Simulation summary

| Compound | Space group | System | Method | Remark | Result | measured |
|---|---|---|---|---|---|---|
| Ta₂IrAl₃ | P6₃/mmc | - | mBEEF | - | electronic density of states near the Fermi level (within about 0.4 eV) 0.483 states/eV per atom | - |
| ZnSiSbAs | I212121 | - | MACE-MPA-0 (machine-learned potential) | - | formation energy -0.06 eV atom⁻¹ | - |
| Ge7S5Se2 | C2/m | - | HSE06 hybrid DFT | - | theoretical VBM–CBM gap 0.00 eV | - |
| Ta5Nb3N8 | Amm2 | - | r2SCAN meta-GGA | - | formation energy -1.27 eV atom⁻¹ | - |
| Y4RuNi3 | I4/mmm | I4/mmm order with 50% unlike pairs | HSE06 hybrid DFT | - | theoretical VBM–CBM gap 0.00 eV | - |
| ZrSi₄C₅ | P3m1 | - | PET-MAD-S 1.6 (machine-learned potential) | - | formation energy -0.18 eV atom⁻¹ | - |
| MoNiAg₂Al₆ | Amm2 | - | BEEF-vdW | doubtful: it includes the strain energy of another functional's geometry | formation energy -0.08 eV atom⁻¹ | - |
| BaPtO3 | P63/mmc | - | GGA-PBEsol | doubtful | hole conductivity effective mass (directional harmonic mean) 2.025 mₑ | - |
| Cu₂ZnSnS₄ | I4̄ | uniaxial strain ∥ [110]: -3.6% | GGA-PBEsol | - | strain energy per atom 7.133 meV atom⁻¹; stress along the uniaxial loading direction (positive for tension) -3.123 GPa | - |
| Au | - | - | WC | - | V/N 17.4 Å^3/atom | volume = 16.96 Å³/atom (diffraction) |
| La₅Sc₃Sb₈ | R3̄m | - | PET-OMAD-S+D3(BJ) (machine-learned potential) | - | elastic tensor component C44 47.87 GPa; polycrystalline Poisson's ratio ν (Hill average) 0.357; isotropic aggregate V_P 3.584 km/s; polycrystalline transverse sound velocity 1.689 km/s; Θ_D (elastic) 184.3 K | - |
| HgZnSeTe | P-4m2 | - | MN12-L | - | theoretical VBM–CBM gap 0.00 eV | - |
| ZnTiBr₆ | R3̄ | - | PET-MAD-S 1.6 (machine-learned potential) | - | bulk modulus B 28 GPa | - |
| CuCo | Pmma | - | r2SCAN meta-GGA | - | electronic density of states near the Fermi level (within about 0.2 eV) 0.572 states/eV per atom; average electron speed at the Fermi level 4.019 10⁵ m/s; electron spin polarization in an energy window around E_F -48.20 %; largest on-site spin moment 1.966 Bohr magnetons | - |
| In₃AlSb₄ | R3̄m | - | DFT-LDA | doubtful: it includes the strain energy of another functional's geometry | formation energy -0.01 eV atom⁻¹ | - |
| Cd4HgSe2Te3 | R3m | at 2 GPa | HSE06 hybrid DFT | - | cell parameter a 4.463 Å; c 54.65 Å; density ρ 6.293 g/cm^3; mean nearest-neighbour distance 2.700 Å; minimum distance from Se to its nearest neighbors 2.630 Å; d_max from Se to its first coordination shell 2.682 Å | - |
| CdPbSSe | R3m | - | GGA-PBEsol | - | hole conductivity effective mass (directional harmonic mean) 0.435 mₑ; shear modulus (VRH average) 25.89 GPa; aggregate Young's modulus Y (VRH) 68.79 GPa; elastic tensor component C11 99.68 GPa; elastic tensor component C12 50.03 GPa | - |
| Ba₂ZnAl | Imm2 | (100) plane strained biaxially by -2.25%, remaining dimensions unchanged | r2SCAN+SOC | doubtful: the k-mesh, or the interpolation on it, may be too coarse | electronic density of states near the Fermi level (within about 0.2 eV) 0.751 states/eV per atom; average electron speed at the Fermi level 3.794 10⁵ m/s | - |
| Al2Te3 | I41md | - | PET-MAD-S 1.6+D3(BJ) (machine-learned potential) | - | V/N 34.6 Å^3/atom | - |
| Zr₄ZnSnC₂ | P6̄m2 | - | GGA-PBEsol | - | formation energy -0.73 eV atom⁻¹ | - |
| Cr₃Ir | Pm3̄m | - | DFT-LDA | - | electronic density of states near the Fermi level (within about 0.2 eV) 1.242 states/eV per atom; average electron speed at the Fermi level 4.225 10⁵ m/s; shear modulus (VRH average) 129.9 GPa; aggregate Young's modulus Y (VRH) 345.3 GPa; elastic tensor component C11 446.0 GPa; elastic tensor component C12 281.8 GPa | - |
| Hf₂Zr₂C₂SeS | P6̄m2 | P6̄m2 ordered phase, 37% dissimilar pairs | HSE06 hybrid DFT | doubtful: it includes the strain energy of another functional's geometry | energy measured from that of the P6̄m2 ordering with an unlike-pair fraction of 32% 1.164 meV atom⁻¹ | - |
| MnAl6Pb2 | P-62m | - | r2SCAN+SOC | - | electronic density of states near the Fermi level (within about 0.2 eV) 0.319 states/eV per atom; largest on-site spin moment 1.528 Bohr magnetons; magnitude of the largest atomic orbital magnetic moment 0.030 Bohr magnetons | - |
| BaTl₂MoWO₈ | R3m | - | GGA-PBEsol | - | hole conductivity effective mass (directional harmonic mean) 1.128 mₑ | - |